ordered GaTe<sub>0.25</sub>Se<sub>0.25</sub>S<sub>0.5</sub> (No. 8) by MS1 → computed band gap 1.32 eV
CuAg (No. 187), using the PtAg cell parameters by hybrid DFT (HSE06) → computed band gap 0.00 eV
Sr<sub>4</sub>CdO<sub>5</sub> (No. 139) by hybrid DFT (HSE06) → computed band gap 3.11 eV
CuInGa<sub>4</sub>S<sub>8</sub> (No. 111) by DFT (r2SCAN) → computed band gap 1.14 eV
In4GaP4Sb (Imm2), at 6 GPa by DFT (r2SCAN) → computed band gap 0.81 eV
Ba3HfZrTiO9 (P3m1) by optB88-vdW → computed band gap 2.48 eV
ordered Mg<sub>0.25</sub>Cd<sub>0.5</sub>Zn<sub>0.25</sub>S (No. 160) by hybrid DFT (HSE06) → computed band gap 2.54 eV
β-cristobalite SiO<sub>2</sub> (No. 122), (110) biaxial strain, ε<sub>∥</sub> = +4.5%, ε<sub>⊥</sub> = 0 by evGW@r2SCAN → computed band gap 9.67 eV; vs experiment: unstrained SiO2 (phase not stated): band gap 8.6 eV (bulk)
BaLaS<sub>2</sub>F (No. 129), -1% isotropic strain within the (100) plane by revPBE0 → computed band gap 2.11 eV
3R-MoS<sub>2</sub> (No. 160), uniaxially strained by +2% along [0001] by r2SCAN+D3(BJ) → computed band gap 1.11 eV
ordered In<sub>0.5</sub>Ga<sub>0.5</sub>Te (No. 123), at 6 GPa by HSEsol → computed band gap 0.00 eV
MoSi2-type AlAu<sub>2</sub> by r2SCAN+SOC → computed band gap 0.00 eV; vs experiment: AlAu2 (phase not stated): band gap 0 eV (metallic, no gap)
Sc<sub>4</sub>PdNi<sub>2</sub>Cu (No. 166), +1% isotropic strain within the (10-10) plane by DFT (PBEsol) → computed band gap 0.00 eV
VCrRu2 (P4/mmm) by WC → computed band gap 0.00 eV
Hf2Cr3Mn (R-3m) by HISS → computed band gap 0.00 eV
ScAlNAs (No. 160), using the GaAlNAs cell parameters by BEEF-vdW → computed band gap 0.00 eV
Na<sub>3</sub>WO<sub>3</sub>F<sub>3</sub> (No. 146) by hybrid DFT (HSE06) → computed band gap 6.19 eV
FeSi-type RuGe, uniaxially strained by -1% along [111] by DFT (PBEsol) (remark: doubtful: the gap is so narrow that the bands may be crossed or inverted) → computed band gap 0.13 eV; vs experiment: unstrained RuGe (B20 cubic, P213): band gap 0.15 eV (ceramic, electrical resistivity)
Na2SrAsF (P4/mmm) by DFT (LDA) → computed band gap 0.47 eV
L12 TaCo3 (Pm-3m), +2.4% biaxial strain in the (111) plane by hybrid DFT (HSE06) → computed band gap 0.00 eV
BaCuGe (No. 194) by hybrid DFT (HSE06) → computed band gap 0.00 eV
BaSiCl5F (I4mm) by DFT (r2SCAN) → computed band gap 4.15 eV
Zn2SiGeSb4 (I-4) by hybrid DFT (HSE06) → computed band gap 0.74 eV
In<sub>5</sub>AlP<sub>4</sub>Sb<sub>2</sub> (No. 156), uniaxially strained by +0.75% along [1-100] by DFT (LDA) → computed band gap 0.00 eV
GaS (R-3m), -1% uniaxial strain along [0001] by TPSSh → computed band gap 2.22 eV; vs experiment: GaS (3-layer polytype, R-3m): band gap 2.55 eV (film, room-temperature photoluminescence)
Be2SSe (P-4m2) by PBEsol+D3+SOC → computed band gap 2.25 eV
CaCdMgSi<sub>2</sub> (No. 119) by DFT (PBEsol) → computed band gap 0.00 eV
ordered Hf<sub>0.5</sub>Ti<sub>0.5</sub>Ta<sub>4</sub>Mo (No. 2) by hybrid DFT (HSE06) → computed band gap 0.00 eV
AlB<sub>2</sub>N<sub>3</sub> (No. 44), at 5 GPa by hybrid DFT (HSE06) → computed band gap 4.50 eV
RbK2TlBr4 (P2/m) by hybrid DFT (HSE06) → computed band gap 4.67 eV
ordered ZnGe<sub>0.5</sub>Si<sub>0.5</sub>N<sub>2</sub> (No. 121), -3% axial strain along [001] at fixed cross-section by evGW0@r2SCAN → computed band gap 3.82 eV
K<sub>2</sub>PtS<sub>2</sub> (No. 71) by DFT (LDA) → computed band gap 1.13 eV